With PET-OMat-S (machine-learned potential), we obtain for Re3MoS5Se3 (space group Pm) (remark: doubtful: it includes the strain energy of another functional's geometry) a formation energy of -0.4 eV atom⁻¹.
With DFT-PBEsol, we obtain for the (100) surface of tetragonal TiVO₄ (space group I4̄m2) (7.5 Å thin film) a specific surface energy of 0.6 J/m².
Calculations on the (001) surface of TaW6 (space group C2/m) (21.1 Å film) with DFT (r2SCAN) (remark: doubtful: it includes the strain energy of another functional's geometry) yield a specific surface energy of 4.1 J/m².
Calculations on the (110) surface of tetragonal zircon BiVO4 (space group I41/amd) (7.7 Å film) with r2SCAN+rVV10 yield an E_vac − E_VBM of 7.7 eV.
With DFT-PBE, we obtain for trigonal TaVC (space group P3m1) a DOS within ~0.2 eV of EF of 0.381 states/eV per atom and a mean magnitude of the group velocity on the Fermi surface of 2.604 10⁵ m/s.
With DFT-PBE, we obtain for the (100) surface of tetragonal RbCuTe (space group P4/nmm) (7.1 Å thin film) a mean distance to the closest neighbouring atom of 2.881 Å, a vertical distance between the film's topmost and bottommost nuclei of 5.336 Å and a shortest interatomic contact of 2.603 Å.
Calculations on a 2D slab of β-GaSe (space group P6₃/mmc) (3-layer) with r2SCAN+D4 yield a direction-averaged hole mass mh (harmonic mean) of 1.798 m_e.
Calculations on monoclinic Li₂GaAlO₄ (space group C2/m) with revPBE+D3(BJ) yield a volume per atom of 8 A^3/atom.
With DFT (LDA), we obtain for the (100) surface of tetragonal GaAl₄As₅ (space group I4̄) (18.0 Å thin film) (remark: doubtful: it includes the strain energy of another functional's geometry) a specific surface energy of 1.4 J/m².
With DFT (r2SCAN), we obtain for Ni substituting for Cu in Cu2ZnGeTe4 (space group I-42m) (1 in 8) an energy of substitution of 0.4 eV.
Calculations on NbWMo2S8 (space group Pmm2) with rev-vdW-DF2 yield a DOS within ~0.4 eV of EF of 0.236 states/eV per atom.
With SCAN, we obtain for monoclinic Ti₃Ta₂NbC₆ (space group P2/m) a DOS within ~0.4 eV of EF of 0.275 states/eV per atom.
Calculations on a 2D slab of rhombohedral InSe (space group R3m) (3-layer) with HSE06@PBE yield a computed minimum direct band gap of 1.430 eV. Measurements on bulk InSe (rhombohedral, R3m) find a smallest direct gap of 1.35 eV.
Calculations on aluminum at the tin position (AlSn) in monoclinic SnGeTe₂ (space group Cm) (1 of 9 replaced) with LAK (remark: doubtful: it includes the strain energy of another functional's geometry) yield an energy of substitution of 0.7 eV.
Calculations on a neutral nickel monovacancy (VNi) (site 2 of 3) in monoclinic Co₂PtNi₃Si₆ (space group Pm) (24-atom cell, μi = μi(pure element)) with BLYP (remark: doubtful: it includes the strain energy of another functional's geometry) yield a ΔEf of 1.1 eV.
Calculations on cubic Pd (space group Fm3̄m) with DFT-PBE yield a volume per atom of 15 A^3/atom. Experiment gives it a volume of 14.75 Å³/atom (diffraction).